Simulation summary

crystal  space group  case  method  remark  result  experiment
AgLaO3  Ama2  -  r2SCAN meta-GGA  -  lowest optical-branch frequency at the BZ center (negative for an imaginary mode) 100.6 1/cm  -
CGa2LaMn2  P4/mmm  -  r2SCAN meta-GGA  -  cell parameter a 4.111 Å; c lattice constant 5.715 Å; mass density 6.880 g/cc; average distance from each atom to its closest neighbor 2.363 Å; average distance between Ga and its 4 nearest neighbours 2.578 Å  -
I6Pb2Sn  R-3m  -  rVV10  -  lowest optical-branch frequency at the BZ center (negative for an imaginary mode) 15.16 1/cm  -
AsPbSbZn  Cc  -  BEEF-vdW  -  DOS within ~0.2 eV of EF 0.092 states/eV per atom  -
As4Ga2MgSn  I-42m  -  r2SCAN meta-GGA  -  directionally averaged hole effective mass (harmonic mean) 0.148 mₑ  -
In4N3As  P3m1  -  PET-OMat-S (machine-learned potential)  without LO-TO splitting  maximum zone-center phonon frequency (no LO-TO splitting) 507 1/cm  -
CuPtTi  P4/nmm  -  DFT (PBEsol)  -  lowest optical-branch frequency at the BZ center (negative for an imaginary mode) 95.41 1/cm  -
β-Bi2O11Ti4  -  +1% uniaxial strain parallel to [010]  DFT (PBEsol)  -  V/N 12 Å3/atom  unstrained Bi2O11Ti4 (C2/m): volume 12.24 Å³/atom (diffraction)
Cr2GaInO6  Pm  -  r2SCAN meta-GGA  doubtful: the cells may differ in a second way, such as a distortion that only some of them made, so their differences needn't come from the stated change; without LO-TO splitting  maximum zone-center phonon frequency (no LO-TO splitting) 746 1/cm  -
Sr4AsSe2I  P2/m  -  DFT (PBEsol)  -  formation enthalpy -1.8 eV atom⁻¹  -
CuMgNiY  F-43m  -  HSE06 hybrid DFT  doubtful: it includes the strain energy of another functional's geometry  formation enthalpy -0.2 eV atom⁻¹  -
ordered MoSe0.25Te1.75  Cm  -  r2SCAN+rVV10  -  V/N 25 Å3/atom  -
CuPd2V  P4/mmm  -  DFT (PBEsol)  -  directionally averaged resistivity–mean free path product 7.767 10⁻¹⁶ Ω m²; ρλ perpendicular to the c-axis 6.830 10⁻¹⁶ Ω m²; ρλ product along [001] 10.71 10⁻¹⁶ Ω m²; Poisson's ratio (Voigt–Reuss–Hill average) 0.325; longitudinal wave velocity of the polycrystalline aggregate 5.472 km s⁻¹; shear sound speed (polycrystalline) 2.784 km s⁻¹  -
tetragonal SnTiO3  P4mm  -  DFT-LDA  -  V/N 12 Å3/atom  -
B2C2Mg  Pnnm  [010], [001] shear strain component = +3.6%  r2SCAN meta-GGA  -  calculated Eg 1.6 eV  -
Al2GaInN4  Cm  -  r2SCAN meta-GGA  -  calculated direct band gap 2.170 eV  -